DFT results

tetragonal Sr$_2$TaNb$_4$O$_9$ [P4/mmm] by r²SCAN => √⟨v_F²⟩ 5.76 10⁵ m/s, Drude plasma frequency for E ∥ a 3.66 eV, plasma frequency along the b axis 3.66 eV, plasma energy along the c direction 0.91 eV
hexagonal PrCd$_3$P$_3$ [P6$_3$/mmc] by HSE06 => volume 24 A^3/atom [observed: volume = 23.51 Å³/atom (diffraction)]
monoclinic CsBi$_5$S$_8$ [C2/m], wavelength: 450, thickness: 1500, diameter: 30, bias: 3, gap: HSE06, bands: hse06 by HSE06, with r²SCAN's spin-orbit correction => calculated photodiode band gap 1.13 eV
scheelite-type scandium vanadate by r²SCAN => ρ 4.25 g/cc, formation energy ΔE$_{cp}$ relative to the most competing phases 24 meV atom⁻¹, cohesive energy (E$_{coh}$) 6.46 eV atom⁻¹ [observed: ScVO4 (I41/amd): density = 3600 kg/m³]
tetragonal ThMg (203) surface [P4/nmm] by r²SCAN => E$_{vac}$ − E$_F$ 3.6 eV
LaZr4S8 [R-3m] by r²SCAN => ΔH$_f$ -2.0 eV atom⁻¹
tetragonal CuHg$_2$AlS$_4$ [I-4] by B3LYP => volume 23 A^3/atom
monoclinic indium vanadate [C2/m] by DD-r²SCANH with spin-orbit coupling => DD-r2SCANH minimum direct gap minus fundamental gap 0.12 eV
orthorhombic ScVO$_3$ [Ibca] by r²SCAN+U => ρ 4.29 g/cc, formation energy ΔE$_{cp}$ relative to the most competing phases 11 meV atom⁻¹
tetragonal W$_3$Mo$_4$ (112) surface [I4/mmm] by r²SCAN => E$_{surf}$ 3.4 J m⁻²
hexagonal NaBeAs [P6$_3$/mmc] by r²SCAN => ρ 3.17 g/cc, formation energy ΔE$_{cp}$ relative to the most competing phases -112 meV atom⁻¹, cohesive energy (E$_{coh}$) 3.12 eV atom⁻¹ [observed: density = 3.16 g/cm³ (Ni2In type, directly measured density)]
ZnCo$_{3}$GdB [P6/mmm] by r²SCAN+DMFT at 600 K with a fixed double counting (remark: with mostly assumed scattering) => electronic thermal conductivity κ$_e$ in the paramagnetic state at 600 K from DMFT 31.8 W m⁻¹ K⁻¹
ZnSnAsP [Cc], (010) surface by r²SCAN+rVV10 => E$_{surf}$ 0.9 J m⁻²
ZrNb5C6 [C2/m] by r²SCAN => volume 12 A^3/atom
monoclinic BaBi$_2$O$_4$ [C2/m] by r²SCAN+rVV10 => κ$_{ph}$,a (300 K, r2SCAN BTE) 0.93 W m⁻¹ K⁻¹, component of the lattice thermal conductivity tensor along b at 300 K (DFT-r2SCAN, BTE) 5.06 W m⁻¹ K⁻¹, lattice thermal conductivity along the c axis at 300 K (BTE, r2SCAN) 1.32 W m⁻¹ K⁻¹, cutoff MFP giving half of the total lattice thermal conductivity at 300 K by the BTE with the r2SCAN meta-GGA 10.3 nm, direction-averaged phonon thermal conductivity of the isotopically pure crystal at 300 K from the Boltzmann transport equation with r2SCAN 2.44 W m⁻¹ K⁻¹, four-phonon scattering fraction for heat-carrying modes at 300 K from the Boltzmann transport equation with r2SCAN 8.5 %
brownmillerite Sr2In2O5 [Ima2] by strained cells' levels (r²SCAN, without spin-orbit coupling) => electron deformation potential 2.6 eV
titanium mononitride by PBEsol => ω$_{log}$ 36.2 meV, clean-limit London penetration depth 32 nm, ξ$_0$ (clean limit) 71 nm, relative spread of the superconducting gap Δ$_k$ across the Fermi surface 41 %, electron–phonon coupling constant times mean square phonon energy 1252 meV²
fluorite-type barium fluoride by r²SCAN => ρ 4.90 g/cc, formation energy ΔE$_{cp}$ relative to the most competing phases -848 meV atom⁻¹, cohesive energy (E$_{coh}$) 5.45 eV atom⁻¹ [observed: density = 4.88 g/cm³ (fluorite, single crystal, theoretical (X-ray) density), cohesive energy = 5.29 eV per atom (fluorite)]
SrAlSiN3 [Cc], gap: HSE06, wavelength: 589, thickness: 500 by r²SCAN => calculated Kane energy at the minimum direct band gap 0.00 eV
GeCl4 [P21/c] by r²SCAN+rVV10 => net magnetization 0.0 μ_B/atom
rock-salt MgS [Fm-3m] by phonons at Γ and the response to a field (r²SCAN) => DC dielectric constant specified in the AMSET settings 14.5, effective PO phonon energy ħω_PO 50 meV
tetragonal CoGa$_4$Al [I4/mcm] by r²SCAN => volume 15 A^3/atom
monoclinic Ti$_3$GeO$_8$ [P2/m] by r²SCAN => net magnetization 0.0 μ_B/atom
Ti2AlSi3 [Amm2], (111) surface by r²SCAN => E$_{surf}$ 1.8 J m⁻²